[PBE0@PBE] ordered AlSe0.75S0.25 in P3m1, (0001) in-plane biaxial strain of +1.5%: theoretical smallest direct gap = 3.381 eV
[PBE0] Cu2GaInSe4 in I-4, -2.4% biaxial strain in the (001) plane: theoretical smallest direct gap = 1.644 eV
[PBE0@PBE] ordered InSe0.5S0.5 in P3m1, at a pressure of 1.5 GPa: theoretical smallest direct gap = 1.883 eV
[rVV10] PbZrO3 in Pm-3m, at a pressure of 5 GPa: theoretical smallest direct gap = 2.351 eV
[hybrid DFT (HSE06)] Al4PAs2Sb in P3m1: theoretical smallest direct gap = 1.263 eV
[hybrid DFT (HSE06)] ordered Sc0.5Al0.5N in P3m1, +1.5% [0001] uniaxial strain: theoretical smallest direct gap = 4.404 eV
[DFT-PBE] SnS, two-dimensional structure: theoretical smallest direct gap = 1.598 eV
[B3LYP] GaAlBN3 in P3m1: theoretical smallest direct gap = 4.984 eV
[RPBE] ordered Hg0.5Zn0.5Te in R3m: theoretical smallest direct gap = 0.150 eV
[GW (G₀W₀@PBEsol)] ordered Ga0.25Al0.75N in P-43m, +5.4% [001]/[110] shear strain: theoretical smallest direct gap = 4.513 eV [experiment: Ga0.25Al0.75N (alloy, wurtzite, P63mc): band gap = 5.25 eV (film, 300 K, deep-UV photoluminescence)]
[DFT-PBEsol] AlNbO4 in P-1: theoretical smallest direct gap = 2.892 eV
[HSE06@PBE] ordered GaP0.25As0.75 in Pm, at a pressure of 1.5 GPa: theoretical smallest direct gap = 1.567 eV [experiment: GaP0.25As0.75 (alloy, F-43m): band gap = 1.72 eV (film, photoluminescence)]
[hybrid DFT (HSE06)] cubic perovskite PbTiO3, initialized in Pm-3m symmetry: theoretical smallest direct gap = 2.709 eV
[DFT (LDA)] ordered CdS0.5Se0.5 in P3m1, (0001) in-plane biaxial strain of -4.5%: theoretical smallest direct gap = 0.368 eV
[HSE06@PBE] YLuSi2O7 in C2, (001) in-plane biaxial strain of -1.6%: theoretical smallest direct gap = 6.671 eV
[DFT (r2SCAN)] ScInO3 in R-3: theoretical smallest direct gap = 4.052 eV